First-principles data

rVV10 run on MoVTaZrS₈ in Pmm2, no. 25 finished: DOS within ~0.4 eV of EF = 0.479 states/eV per atom, spin polarisation of the electronic states near the Fermi level = 26.42 %, max. atomic spin moment ms = 0.861 Bohr magnetons
DFT-HSE06 run on Mg-Ni-Zn compound MgNiZn₁₀ in Imm2, no. 44, same cell size and shape as NiPdZn₁₀ finished: DOS within ~0.4 eV of EF = 0.166 states/eV per atom
LDA+SOC run on Ga-Fe compound GaFe in Pm-3m, no. 221 finished: DOS within ~0.4 eV of EF = 1.162 states/eV per atom, max. atomic spin moment ms = 0.658 Bohr magnetons, maximum absolute site-resolved orbital moment m_orb = 0.037 Bohr magnetons
DFT (LDA) run on FeRhO₄ (iron rhodium oxide) in I4₁md, no. 109 finished: DOS within ~0.4 eV of EF = 0.590 states/eV per atom, max. atomic spin moment ms = 1.245 Bohr magnetons
WC run on CrZrN₂ (chromium zirconium nitride) in C2/m, no. 12, magnetic ordering: UUD finished: DOS within ~0.4 eV of EF = 0.463 states/eV per atom, spin polarisation of the electronic states near the Fermi level = 2.34 %, max. atomic spin moment ms = 1.890 Bohr magnetons, E − E(FM start) = 122.0 meV per Cr atom
optPBE-vdW run on U-Ir compound UIr in P2₁/c, no. 14, +3% strain applied along the [010] axis finished: DOS within ~0.4 eV of EF = 2.447 states/eV per atom, spin polarisation of the electronic states near the Fermi level = 46.56 %, max. atomic spin moment ms = 1.452 Bohr magnetons; vs experiment: unstrained UIr (P21/c): ordered moment = 0.6 μB (for U)
DFT-HSE06 run on MoAs (molybdenum arsenide) in Cmcm, no. 63, same cell size and shape as NbAs finished: DOS within ~0.4 eV of EF = 0.516 states/eV per atom
vdW-DF-C09 run on Ni2In-type SnMn₂, spins antiparallel between neighbouring (11-20) planes finished: DOS within ~0.4 eV of EF = 0.984 states/eV per atom, max. atomic spin moment ms = 2.913 Bohr magnetons
DFT-HSE06 run on MnFe₅CoGe (manganese iron cobalt germanide) in P2/m, no. 10, biaxial ε∥ = +2%, (100) plane finished: DOS within ~0.4 eV of EF = 0.392 states/eV per atom, spin polarisation of the electronic states near the Fermi level = -43.50 %, max. atomic spin moment ms = 3.695 Bohr magnetons
DFT-r2SCAN run on Ta-V-Fe-Al compound Ta₃V₇FeAl in P3m1, no. 156, same cell size and shape as Ta₃Mn₇FeAl finished: DOS within ~0.4 eV of EF = 0.856 states/eV per atom
DFT-r2SCAN run on pyrochlore V₂Lu₂O₇, under 4 GPa finished: DOS within ~0.4 eV of EF = 0.226 states/eV per atom, spin polarisation of the electronic states near the Fermi level = 99.97 %, max. atomic spin moment ms = 1.007 Bohr magnetons; vs experiment: V2Lu2O7 (Fd-3m) at ambient pressure: ordered moment = 0.97 μB (powder, for V, 5 K, SQUID saturation moment per V)
DFT-r2SCAN run on Ga₂SbNAs₂ in P3m1, no. 156, same cell size and shape as Ga₂AlNAs₂ finished: DOS within ~0.4 eV of EF = 0.356 states/eV per atom
optB86b-vdW run on Zr3Ni4Si3Ge in Imm2, -3% biaxial strain in the (001) plane, other dimensions held finished: DOS within ~0.4 eV of EF = 0.384 states/eV per atom
DFT-r2SCAN run on Y₅Ti₃N₈ (yttrium titanium nitride) in R-3m, no. 166, -1.6% strain applied along the [1-100] axis finished: DOS within ~0.4 eV of EF = 0.271 states/eV per atom, strain energy = 3.488 meV atom⁻¹, σ (uniaxial, tension positive) = -5.655 GPa
OFR2 run on Mn-Co-Ga compound MnCo₃Ga₂ in P-3m1, no. 164 finished: DOS within ~0.4 eV of EF = 0.636 states/eV per atom, spin polarisation of the electronic states near the Fermi level = 31.27 %, max. atomic spin moment ms = 2.989 Bohr magnetons
DFT-r2SCAN run on ZrTaGaC (zirconium tantalum gallium carbide) in P-6m2, no. 187 finished: DOS within ~0.4 eV of EF = 0.363 states/eV per atom
DFT-r2SCAN run on SrCa5Pt3Li3 in Cm (remark: doubtful: the average over energy may be far from the value at the Fermi level itself, and can even change the other way) finished: DOS within ~0.4 eV of EF = 0.516 states/eV per atom
r2SCAN+rVV10 run on CaLa₃Rh₂Si₂ (calcium lanthanum rhodium silicide) in P1, no. 1 finished: DOS within ~0.4 eV of EF = 0.654 states/eV per atom
DFT-r2SCAN run on Co4RhNiAl6 in Imm2, -0.5% uniaxial strain along [001] finished: DOS within ~0.4 eV of EF = 0.348 states/eV per atom, spin polarisation of the electronic states near the Fermi level = 38.63 %, max. atomic spin moment ms = 0.727 Bohr magnetons
DFT-HSE06 run on Co-Ni-Ir-Al compound Co₂NiIr₂Al₅ in P1, no. 1, P1 ordered phase (remark: doubtful: a missing or small moment may come from starting with too little spin, or none) finished: DOS within ~0.4 eV of EF = 0.255 states/eV per atom
DFT-PBEsol run on FeCo₅Ge₃ (iron cobalt germanide) in P6₃/mcm, no. 193 finished: DOS within ~0.4 eV of EF = 1.043 states/eV per atom, spin polarisation of the electronic states near the Fermi level = -27.29 %, max. atomic spin moment ms = 2.393 Bohr magnetons
optB88-vdW run on PbAs (lead arsenide) in C2/m, no. 12, -4.5% strain applied along the [001] axis finished: DOS within ~0.4 eV of EF = 0.207 states/eV per atom
HSEsol run on Ta-Co-Al compound Ta₂CoAl₃ in P6₃/mmc, no. 194 finished: DOS within ~0.4 eV of EF = 0.455 states/eV per atom
DFT-r2SCAN run on Mo₃AsP₂ in R32, no. 155, R32 site ordering, fraction of unlike pairs = 67% finished: DOS within ~0.4 eV of EF = 0.404 states/eV per atom